crystal  symmetry  system  method  remark  computed band gap [eV]  experimental value
beta-mercury(I) molybdate  -  uniaxial [001] strain of +1.6%  HSE06@PBE  doubtful: the k-points may have missed a band edge, or a crossing of bands  2.9  -
ordered CsCl0.6Br0.4  Cmmm  +2% [010] uniaxial strain, lateral dimensions fixed  PBE0@PBE  -  6.7  -
SrAl2ZrO6  I-42m  fixed BaAl2ZrO6 cell  HSE06@PBE  -  4.7  -
Tl3Al3P3SbAs2  P31m  at 4 GPa  B3LYP  -  1.3  -
LiAuTaCl6  R3  -  r2SCAN  -  0.0  -
2H-plumbous iodide  -  (0001) plane strained biaxially by -3.6%  GW (G0W0 from PBE)  -  3.1  unstrained PbI2 (hexagonal, P-3m1): band gap 2.3 eV (300 K, direct)
Sr3HfTi2O9  P4/mmm  at 2.5 GPa  HSEsol  -  3.3  -
ditantalum pentoxide  Cmmm  -  PW91  -  2.2  Ta2O5 (Amm2): band gap 4.0 eV (powder, diffuse reflectance)
Ru6GeAs  R-3m  -  WC  -  0.0  -
ordered Si0.5Ge2.5N4  Pm  uniaxial [001] strain of +1.5%  HSE06@PBE  -  3.9  -
TaSnSe3Te  P3m1  -  r2SCAN+rVV10  -  0.0  -
moissanite-6H (carborundum)  -  relaxed from P63mc  HSE06@PBE  -  2.9  band gap 2.9 eV (6H, 298 K)